DFT results

| Crystal | Space group | Case | Method | Remark | Result | experiment |
|---|---|---|---|---|---|---|
| Pb2SbAsO4I2 | Amm2 | - | vdW-DF3-opt1 | - | average electron effective mass 0.30 m_0 | - |
| Cs2SeI4 | I4/mmm | - | DFT-PBEsol | - | bulk modulus B0 8 GPa | - |
| B2 CoGa | - | +2% biaxial strain parallel to (111) | DFT-PBEsol | without LO-TO splitting | highest Γ-point phonon frequency 256 cm^-1 | - |
| Sb2Se2Te | R-3m | +1.5% shear deformation between [11-20] and [0001] | DFT (LDA) | without LO-TO splitting | highest Γ-point phonon frequency 191 cm^-1 | - |
| LuSc2Co3C6 | C2 | - | N12 | - | D(E) averaged from about 0.4 eV below to about 0.4 eV above EF 0.404 states/eV per atom; ScCoC2–LuCoC2 mixing energy (Amm2 endmembers as reference) 8.897 meV per atom | - |
| Fe3Pt6Mn2Ni | C2/m | - | MACE-MPA-0 (machine-learned potential) | not the ground state | speed of sound (shear waves, polycrystal) 2.261 km/s; elastic Debye temperature θD 311.3 K | - |
| Zn2CdGe3As6 | C2 | - | DFT-PBEsol | - | formation energy from the elements -0.06 eV/atom | - |
| TiTaW2 | Pmmm | - | EAM (force field) | - | arithmetic mean of the Voigt and Reuss shear moduli 95.95 GPa; E_VRH 249.7 GPa; VRH Poisson's ratio 0.301; longitudinal acoustic velocity (polycrystalline average) 4.773 km/s; speed of sound (shear waves, polycrystal) 2.546 km/s; elastic Debye temperature θD 331.1 K | - |
| Pb3HgSTe3 | Amm2 | - | PET-OMAD-S (machine-learned potential) | - | minimum optical phonon frequency ω_min at the Γ point (imaginary modes negative) 21.49 cm^-1; average lattice thermal conductivity at 300 K 0.722 W/mK; average κL at 300 K (isotopically pure) 0.725 W/mK | - |
| KZnP | P6_3/mmc | in the unit cell of RbZnP | DFT-PBEsol | - | minimum optical phonon frequency ω_min at the Γ point (imaginary modes negative) 46.37 cm^-1 | - |
| Co3NiRu4 | Im-3m | - | DFT-PBEsol | without LO-TO splitting | highest Γ-point phonon frequency 271 cm^-1 | - |
| BePbSb2 | I-42d | - | r2SCAN+D3(BJ) | - | D(E) averaged from about 0.2 eV below to about 0.2 eV above EF 0.102 states/eV per atom | - |
| tetradymite (Bi2Te2S) | R-3m | +3.38% shear deformation between [1-100] and [0001] | DFT-HSE06 | - | calculated bandgap 0.73 eV | unstrained Bi2Te2S (R-3m): band gap = 0.22 eV (polycrystal, from the Seebeck coefficient against temperature) |
| ZnZr2Sn | I4/mmm | - | DFT-HSE06 | - | elastic Debye temperature θD 335.3 K | - |
| IrGe2 | Fm-3m | - | PET-OMat-S (machine-learned potential) | - | bulk modulus B0 146 GPa | - |
| Fe3GaPb2 | P6/mmm | - | DFT (LDA) | - | magnetic moment 0.00 μ_B/atom | - |
| Hf2Mo2CN3 | P4/mmm | - | r2SCAN-L | - | formation energy from the elements -0.96 eV/atom | - |
| Nb3Rh | Pm-3n | - | DFT-r2SCAN | without LO-TO splitting | highest Γ-point phonon frequency 300 cm^-1 | - |
| hexagonal zinc telluride | P6_3mc | under 2 GPa pressure | DFT-HSE06 | - | calculated bandgap 2.45 eV | ZnTe (P63mc): band gap = 2.3 eV (nanostructure, micro-photoluminescence of single nanowires at room temperature) |
| ZrPt2SSe5 | P3m1 | - | r2SCAN+rVV10 | doubtful: it includes the strain energy of another functional's geometry | formation energy from the elements -0.82 eV/atom | - |
| Cs2CaZn2Se3S | Cm | - | PBEsol+D3(BJ) | - | calculated bandgap 1.84 eV | - |
| Mo3Ir | Pm-3n | -1% uniaxial strain parallel to [111] | mBEEF | - | average volume per atom 14.9 Å^3/atom | - |
| PdAgN2 | P63/mmc | - | r2SCAN+rVV10 | - | calculated bandgap 0.00 eV | - |
| RbCdP | P6_3/mmc | - | PET-OMAD-S (machine-learned potential) | - | minimum optical phonon frequency ω_min at the Γ point (imaginary modes negative) 44.52 cm^-1; average lattice thermal conductivity at 300 K 1.634 W/mK; in-plane (⊥ c) lattice thermal conductivity at 300 K 1.954 W/mK; c-axis κ_lat at 300 K 0.992 W/mK; average κL at 300 K (isotopically pure) 1.648 W/mK | - |
| rocksalt calcium monotelluride | - | - | DFT-HSE06 | - | calculated bandgap 2.20 eV | optical gap = 4.1 eV |
| SrCaRh4Sn4 | Cmmm | - | optPBE-vdW | - | D(E) averaged from about 0.4 eV below to about 0.4 eV above EF 0.490 states/eV per atom; SrRh2Sn2–CaRh2Sn2 mixing energy (I4/mmm endmembers as reference) 1.765 meV per atom | - |
| K2GaInO4 | P2/m | - | DFT-HSE06 | - | minimum optical phonon frequency ω_min at the Γ point (imaginary modes negative) 106.1 cm^-1 | - |
| Rb2Ra2SO2 | C2/m | - | DFT-PBEsol | - | average electron effective mass 0.34 m_0 | - |
| thallous iodide (TlI) | Fm-3m | in the unit cell of TlAt | DFT-r2SCAN | - | ⟨dNN⟩ 3.581 Å; mean I-site bond distance (CN = 6) 3.581 Å | - |
| ordered Hg0.5Zn0.5S | Cm | - | PET-OMat-S (machine-learned potential) | - | formation energy from the elements -0.46 eV/atom | - |
| Pt2PdB | Imma | - | rev-vdW-DF2 | doubtful: it includes the strain energy of another functional's geometry | formation energy from the elements -0.17 eV/atom | - |
| Cu2InAlS4 | I-42m | - | HISS | - | elastic stiffness constant C13 63.42 GPa; elastic stiffness constant C33 101.7 GPa; elastic stiffness constant C44 44.75 GPa; VRH Poisson's ratio 0.315; longitudinal acoustic velocity (polycrystalline average) 5.465 km/s; speed of sound (shear waves, polycrystal) 2.840 km/s | - |